First-principles data

TcAs4 (P-1) | HSE06 | calculated E_gap: 0.76 eV
PbSi6 (#166) | r2SCAN | D_calc: 4.21 g/cm³ | energy relative to the most stable decomposition products: 162 meV atom⁻¹ | cohesive energy per atom: 4.24 eV atom⁻¹ | DOS at the Fermi level: 0.19 per eV per atom
Cu2Sb-type MnAlGe (P4/nmm) | r2SCAN | cell volume per atom: 14.9 Å3/atom [experiment: volume = 15.15 Å³/atom (diffraction)]
WAlO5 (#129) | r2SCAN+rVV10 (remark: the magnetic order is undecided) | net spin moment: 0.14 μB per atom